{"formula": "Pb2SSe", "sg": "#12", "observed": "PbS0.5Se0.5 (alloy, Fm-3m): band gap 0.33 eV (300 K)", "xc": "HSE06@PBE", "remark": "doubtful: the step to a band edge, which was taken from another method's bands, may not hold here", "theoretical bandgap [eV]": 0.58}
{"formula": "Sn2GeSi", "sg": "#156", "case": "+0.75% biaxial strain parallel to (0001)", "xc": "HSE06", "theoretical bandgap [eV]": 0.00}
{"formula": "Co-Pt-Al compound Co2PtAl2", "sg": "#139", "xc": "PBE", "theoretical bandgap [eV]": 0.00}
{"formula": "indium manganese lead telluride In2MnPbTe4", "sg": "#121", "xc": "HSE03", "theoretical bandgap [eV]": 0.00}
{"formula": "yttrium scandium indium nitride YScInN3", "sg": "#156", "case": "(0001)-plane biaxial strain: +3%, cell clamped out of plane", "xc": "r2SCAN", "theoretical bandgap [eV]": 1.63}
{"formula": "K2ZrMoO6", "sg": "P4/mmm", "case": "at 6 GPa", "xc": "PBEsol", "theoretical bandgap [eV]": 0.00}
{"formula": "barium zirconium lead oxide Ba2ZrPbO6", "sg": "#225", "case": "-3% biaxial strain parallel to (001)", "xc": "HSE06@PBE", "theoretical bandgap [eV]": 4.07}
{"formula": "Pd-Ag-Cu-Sn compound PdAg2Cu3Sn2", "sg": "#6", "case": "-1.6% axial strain in the [100] direction", "xc": "PBE", "theoretical bandgap [eV]": 0.00}
{"formula": "strontium lead tin oxide SrPbSn2O6", "sg": "#123", "xc": "PBE", "theoretical bandgap [eV]": 1.48}
{"formula": "calcium tin iodide Ca3SnI8", "sg": "#156", "case": "+0.5% biaxial strain parallel to (0001)", "xc": "GLLB-SC", "theoretical bandgap [eV]": 3.38}
{"formula": "BN", "sg": "Fmm2", "case": "-2.4% uniaxial strain along [100]", "observed": "unstrained BN (hexagonal (hBN), P63/mmc): optical gap 5.9 eV (electron energy loss spectroscopy)", "xc": "rev-vdW-DF2", "theoretical bandgap [eV]": 3.27}
{"formula": "magnesium cadmium zinc oxide MgCdZnO3", "sg": "#36", "xc": "PBEsol", "theoretical bandgap [eV]": 0.93}
{"formula": "cadmium magnesium tungsten oxide Cd2MgWO6", "sg": "#87", "xc": "PBE", "theoretical bandgap [eV]": 1.70}
{"formula": "gallium aluminum antimonide GaAl2Sb3", "sg": "#119", "xc": "PBEsol", "theoretical bandgap [eV]": 0.69}
{"formula": "ZrOS", "sg": "P213", "case": "+2.25% biaxial strain in the (001) plane", "xc": "PW91", "theoretical bandgap [eV]": 2.25}
{"formula": "V2GeSn", "sg": "#156", "xc": "PBE", "theoretical bandgap [eV]": 0.00}
{"formula": "Sr2ZrNbO6", "sg": "P4/mmm", "case": "started as P4mm", "xc": "SCAN", "theoretical bandgap [eV]": 0.00}
{"formula": "magnesium cadmium zinc telluride MgCd3Zn2Te6", "sg": "#156", "case": "-1% biaxial strain parallel to (0001)", "xc": "PBE0@PBE", "theoretical bandgap [eV]": 2.42}
{"formula": "MgSiAs2", "sg": "#33", "observed": "MgSiAs2 (I-42d): optical gap 1.83 eV (at an unstated temperature)", "xc": "HSE06@PBE", "theoretical bandgap [eV]": 2.06}
{"formula": "Ba-Ag-Au-Bi compound Ba2AgAuBi2", "sg": "#187", "case": "-3% axial strain in the [0001] direction", "xc": "PW91", "theoretical bandgap [eV]": 0.00}
{"formula": "TiTa2NbO8", "sg": "Immm", "case": "+2% uniaxial strain along [100]", "xc": "r2SCAN", "theoretical bandgap [eV]": 0.00}
{"formula": "Ni-Zn compound Ni3Zn", "sg": "#221", "case": "with the lattice vectors of Ni3Si", "xc": "PBEsol", "theoretical bandgap [eV]": 0.00}
{"formula": "HfZrSe4", "sg": "C2/m", "case": "+0.5% biaxial strain in the (100) plane", "xc": "HSE06@PBE", "remark": "doubtful: the step to a band edge, which was taken from another method's bands, may not hold here", "theoretical bandgap [eV]": 0.92}
{"formula": "SnSi3C4", "sg": "P-43m", "xc": "GW (G0W0@PBE)", "theoretical bandgap [eV]": 2.46}